Task: estimate the r²SCAN+rVV10 result for orthorhombic potassium radium tin arsenide K₄Ra₂SnAs₄ (Pna2₁, No. 33).
Answer: calculated VBM–CBM gap 0.7 eV

Q: What does r²SCAN+rVV10 give for tetragonal cesium tin chloride CsSn₂Cl₅ (I4/mcm, No. 140)?
A: The calculated VBM–CBM gap is 3.3 eV.

Task: estimate the HSE06 result for monoclinic Cs₂GeSi (C2/c, No. 15).
Answer: calculated VBM–CBM gap 2.0 eV

Q: What does HSE06 give for rhombohedral platinum tin bromide PtSnBr₆ (R-3, No. 148)?
A: The calculated VBM–CBM gap is 1.1 eV.

Task: estimate the r2SCAN result for hexagonal LaPtIn intermetallic (P-62m, No. 189).
Answer: calculated VBM–CBM gap 0.0 eV
In the lab, it shows a band gap of 0 eV (a metal, no gap).

Task: estimate the r2SCAN result for Sc3O3(AsO4) (R3m).
Answer: calculated VBM–CBM gap 5.0 eV

Task: estimate the r²SCAN+rVV10 result for 12R-lead iodide.
Answer: calculated VBM–CBM gap 2.6 eV
In the lab, PbI2 (P-3m1) shows a band gap of 2.53 eV (low temperature, exciton energy plus binding energy, exciton spectroscopy).

Q: What does r2SCAN give for ThUBiN (P4/nmm)?
A: The calculated VBM–CBM gap is 0.0 eV.